{"compound": "NiNb2O6", "space_group": "Pbcn", "method": "r2SCAN+D4", "cell volume per atom [Å3/atom]": 11.1, "measured": "volume = 11.09 Å³/atom (diffraction)"}
{"compound": "xenotime ytterbium orthophosphate", "method": "optB88-vdW", "cell volume per atom [Å3/atom]": 11.9, "measured": "volume = 11.52 Å³/atom (diffraction)"}
{"compound": "Nb3Se5Cl7", "space_group": "P21/m", "method": "vdW-DF3-opt2", "a-axis length [angstrom]": 7.549, "cell parameter along the b axis [angstrom]": 12.627, "lattice parameter c [angstrom]": 8.025, "β [°]": 106.91}
{"compound": "millerite (NiS)", "space_group": "R3m", "method": "revPBE+D3", "remark": "D3 may have made this false", "cell volume per atom [Å3/atom]": 13.2, "measured": "volume = 13.96 Å³/atom (diffraction)"}
{"compound": "cubic Laves phase LaAl2", "space_group": "Fd-3m", "method": "SCAN", "cell volume per atom [Å3/atom]": 22.2}
{"compound": "L12 TaRh3", "space_group": "Pm-3m", "method": "PBE0", "a-axis length [angstrom]": 3.850, "measured": "a = 3.86 Å"}
{"compound": "VMgLiO4", "space_group": "Cmcm", "method": "RPBE", "theoretical bandgap [eV]": 3.44, "measured": "band gap = 3.43 eV (powder, UV-Vis diffuse reflectance)"}
{"compound": "Bi4GeTe7", "space_group": "P-3m1", "system": "on the r2SCAN+rVV10 structure", "method": "HISS", "theoretical bandgap [eV]": 1.10, "measured": "band gap = 0.21 eV (powder, temperature dependence of resistivity in the intrinsic region)"}